Computed values

compound  space group  functional  V/N [Å³ per atom]  lab value
RbYHgI6  P312  r²SCAN+rVV10  45.0  -
Mg₂MnB₆  Pbam  r²SCAN  9.0  -
Nb₂FePd₉  P4/mmm  r²SCAN  15.0  -
BaCaGa4  Immm  r²SCAN  26.2  -
Ta₂Rh₅Pt  Pbam  r²SCAN  14.6  -
SrIrSb  Pnma  r²SCAN  23.4  -
Cs2MoI4Cl2  P-1  r²SCAN+U+rVV10  37.8  -
Mg₆Al₇  R3̄m  r²SCAN  19.1  -
Fe₅Si₃  Pbam  r²SCAN  11.2  Fe5Si3 (P63/mcm): volume = 11.58 Å³/atom (diffraction)
LiCuScF₆  P4₂nm  r²SCAN+U  11.4  -
SrPtOsO₆  P312  r²SCAN  14.1  -
Ag₆TeO₆  R3̄  r²SCAN  14.3  -